Computed values

Q: What does r2SCAN+rVV10 give for rhombohedral PtTe [#166]?
A: The highest phonon frequency ω_max is 181 cm⁻¹, the phonon band centre is 121 cm⁻¹, the Debye temperature θD from the average phonon frequency is 232 K, the largest gap in the vibrational density of states (VDOS) is 32 cm⁻¹, the zero-point energy (ZPE) is 22.5 meV per atom and the mass-specific isochoric heat capacity at 298 K is 0.150 kJ/(kg K).

Q: What does r2SCAN+U give for orthorhombic manganese(III) fluoride [#55] (remark: has imaginary modes; may be too low, without LO-TO splitting)?
A: The highest phonon frequency ω_max is 631 cm⁻¹.

Task: estimate the r2SCAN result for tetragonal BaN2SrZn [#107].
Answer: highest phonon frequency ω_max 761 cm⁻¹, highest LO phonon frequency at Γ 761 cm⁻¹, phonon band centre 224 cm⁻¹, Debye temperature θD from the average phonon frequency 429 K, largest gap in the vibrational density of states (VDOS) 267 cm⁻¹ and zero-point energy (ZPE) 41.6 meV per atom

Task: estimate the r2SCAN+rVV10 result for orthorhombic AsSeSi [#52].
Answer: highest phonon frequency ω_max 495 cm⁻¹, phonon band centre 221 cm⁻¹, Debye temperature θD from the average phonon frequency 424 K, largest gap in the vibrational density of states (VDOS) 113 cm⁻¹, zero-point energy (ZPE) 41.1 meV per atom and mass-specific isochoric heat capacity at 298 K 0.365 kJ/(kg K)

Task: estimate the r2SCAN result for tetragonal AgAlS4Zn2 [#121].
Answer: highest phonon frequency ω_max 483 cm⁻¹, highest LO phonon frequency at Γ 483 cm⁻¹, phonon band centre 222 cm⁻¹, Debye temperature θD from the average phonon frequency 426 K, largest gap in the vibrational density of states (VDOS) 66 cm⁻¹ and zero-point energy (ZPE) 41.3 meV per atom

Q: What does r2SCAN give for Ba5Ta2O9(O2) [C2/c] (remark: has imaginary modes)?
A: The highest phonon frequency ω_max is 856 cm⁻¹.

Q: What does r2SCAN give for cubic BaO12Sn4Zn3 [#204]?
A: The highest phonon frequency ω_max is 689 cm⁻¹, the highest LO phonon frequency at Γ is 689 cm⁻¹, the phonon band centre is 330 cm⁻¹, the Debye temperature θD from the average phonon frequency is 633 K, the largest gap in the vibrational density of states (VDOS) is 43 cm⁻¹ and the zero-point energy (ZPE) is 61.4 meV per atom.

Task: estimate the r2SCAN result for tetragonal Al3B2Ru4 [#123].
Answer: highest phonon frequency ω_max 661 cm⁻¹, phonon band centre 305 cm⁻¹, Debye temperature θD from the average phonon frequency 586 K, largest gap in the vibrational density of states (VDOS) 0 cm⁻¹, zero-point energy (ZPE) 56.8 meV per atom and mass-specific isochoric heat capacity at 298 K 0.364 kJ/(kg K)

Q: What does r2SCAN give for RuAsTe [P21/c]?
A: The highest phonon frequency ω_max is 287 cm⁻¹, the highest LO phonon frequency at Γ is 287 cm⁻¹, the phonon band centre is 183 cm⁻¹, the Debye temperature θD from the average phonon frequency is 352 K, the largest gap in the vibrational density of states (VDOS) is 0 cm⁻¹ and the zero-point energy (ZPE) is 34.1 meV per atom.

Task: estimate the r2SCAN result for orthorhombic BCrNO [#26].
Answer: highest phonon frequency ω_max 1190 cm⁻¹, highest LO phonon frequency at Γ 1166 cm⁻¹, phonon band centre 546 cm⁻¹, Debye temperature θD from the average phonon frequency 1047 K, largest gap in the vibrational density of states (VDOS) 19 cm⁻¹ and zero-point energy (ZPE) 101.5 meV per atom

Q: What does r2SCAN give for zinc-blende ZnO?
A: The highest phonon frequency ω_max is 563 cm⁻¹, the highest LO phonon frequency at Γ is 560 cm⁻¹, the phonon band centre is 319 cm⁻¹, the Debye temperature θD from the average phonon frequency is 611 K, the largest gap in the vibrational density of states (VDOS) is 125 cm⁻¹ and the zero-point energy (ZPE) is 59.3 meV per atom.
As measured, ZnO (P63mc) has a Debye temperature of 414 K (calorimetric, T→0 limit from published cryogenic heat capacities). As measured, ZnO (wurtzite, P63mc) has a zone-centre LO phonon of 584 cm⁻¹ (single crystal, A1, Raman spectroscopy).

Q: What does r2SCAN give for MgZn2WN4 [I-42m]?
A: The highest phonon frequency ω_max is 901 cm⁻¹, the phonon band centre is 386 cm⁻¹, the Debye temperature θD from the average phonon frequency is 740 K, the largest gap in the vibrational density of states (VDOS) is 133 cm⁻¹, the zero-point energy (ZPE) is 71.8 meV per atom and the mass-specific isochoric heat capacity at 298 K is 0.372 kJ/(kg K).

Task: estimate the r2SCAN+rVV10 result for rhombohedral BrH2Sc [#166].
Answer: highest phonon frequency ω_max 1335 cm⁻¹, highest LO phonon frequency at Γ 1320 cm⁻¹, phonon band centre 602 cm⁻¹, Debye temperature θD from the average phonon frequency 1156 K, largest gap in the vibrational density of states (VDOS) 231 cm⁻¹ and zero-point energy (ZPE) 112.0 meV per atom

Task: estimate the r2SCAN+U result for MgNiPdF6 [P42nm].
Answer: highest phonon frequency ω_max 545 cm⁻¹, highest LO phonon frequency at Γ 545 cm⁻¹, phonon band centre 283 cm⁻¹, Debye temperature θD from the average phonon frequency 543 K, largest gap in the vibrational density of states (VDOS) 0 cm⁻¹ and zero-point energy (ZPE) 52.6 meV per atom

Q: What does r2SCAN give for hexagonal B2LaRh3 [#191]?
A: The highest phonon frequency ω_max is 614 cm⁻¹, the phonon band centre is 235 cm⁻¹, the Debye temperature θD from the average phonon frequency is 451 K, the largest gap in the vibrational density of states (VDOS) is 0 cm⁻¹, the zero-point energy (ZPE) is 43.7 meV per atom and the mass-specific isochoric heat capacity at 298 K is 0.279 kJ/(kg K).
As measured, B2LaRh3 (P6/mmm) has a Debye temperature of 518 K (hexagonal kagome-layered structure, calorimetric, heat capacity).

Task: estimate the r2SCAN+rVV10 result for trigonal P2Se6Sn3 [#147] (remark: has imaginary modes; may be too low, without LO-TO splitting).
Answer: highest phonon frequency ω_max 368 cm⁻¹